Calculated properties

| Crystal | Symmetry | System | lab value | Theory | Result |
|---|---|---|---|---|---|
| MoTiHf$_2$Si$_4$ | Pm, #6 | Al-for-Si substitution (Al$_{Si}$) (site 4 of 4), 1 out of 16 | - | PBE | substitution energy 0.54 eV |
| Sn$_2$GeSiO$_8$ | P2/m, #10 | - | - | revTPSS | theoretical widest gap near the Fermi level 1.633 eV; theoretical gap between filled and empty levels 1.633 eV |
| rhombohedral perovskite AlLaO$_3$ | - | - | - | MACE-MPA-0 (machine-learned potential) | highest zone-centre vibration of the computed cell 715.7 cm⁻¹ |
| cementite (Fe$_3$C) | Pnma, #62 | - | volume 9.70 Å³/atom (300 K, diffraction) | PBE | volume 9.5 Å³/atom |
| AlInO$_3$ | R3c, #161 | Si-for-Al substitution (Si$_{Al}$), 1 out of 8 | - | PBE | substitution energy 2.41 eV |
| delafossite CoPdO$_2$ | - | Fe-for-Co substitution (Fe$_{Co}$), x_Fe = 25% | - | LDA | density of states within about 0.4 eV of the Fermi level 0.464 states/eV per atom; spin polarisation near the Fermi level -35.16 %; largest spin moment on one atom 0.861 μB |
| ordered InTe$_{0.5}$Se$_{0.5}$ | P4/mmm, #123 | - | - | PET-MAD-S 1.6 (machine-learned potential) | volume 27.7 Å³/atom |
| GeBi$_2$Te$_4$ | R$\bar{3}$m, #166 | sheet, 1L | - | rev-vdW-DF2 | mean distance to the nearest neighbour 3.038 Å; height between the outermost atoms 11.07 Å; lattice constant a 4.334 Å |
| In2PAs | - | (11-20) film, about 10 Å thick ({110} on the underlying cubic axes) | - | RPBE | work function 4.30 eV |
| VMnO$_4$ | Pmn2$_1$, #31 | neutral missing Mn atom (Va$_{Mn}$), pure-element reservoirs, 24-atom supercell | - | PBE | formation energy 3.82 eV |
| MoHfAs$_2$(010) surface | Imm2, #44 | d$_{slab}$ = 3.5 Å | - | r²SCAN | ionization potential 5.24 eV |
| beta-Y$_2$Si$_2$O$_7$ | - | Ga-for-Si substitution (Ga$_{Si}$), x_Ga = 12.5% | - | r²SCAN | lattice constant a 6.875 Å; lattice constant b 9.088 Å; lattice constant c 4.763 Å; mean distance from the doped site to its 4 nearest neighbours 1.815 Å; change in volume per atom 1.573 % |
| CuPt-ordered GaP$_{0.5}$As$_{0.5}$(11$\bar{2}$0) surface | - | d$_{slab}$ = 4.0 Å | - | PET-OMAD-S (machine-learned potential) | surface energy 0.71 J/m2 |
| AgCdSb3 | I4mm | - | - | r²SCAN+SOC | density of states within about 0.2 eV of the Fermi level 0.394 states/eV per atom |
| InLa$_2$Sr | Fm$\bar{3}$m, #225 | - | - | RPBE | density of states within about 0.4 eV of the Fermi level 1.146 states/eV per atom; elastic constant C11 29.77 GPa; elastic constant C12 30.11 GPa; elastic constant C44 24.05 GPa; highest zone-centre vibration of the computed cell 112.0 cm⁻¹ |
| galena (PbS) | Fm$\bar{3}$m, #225 | (110) slab, d$_{slab}$ = 6.3 Å | bulk PbS (Fm-3m): band gap 0.41 eV (bulk) | PBE | theoretical band gap 0.00 eV |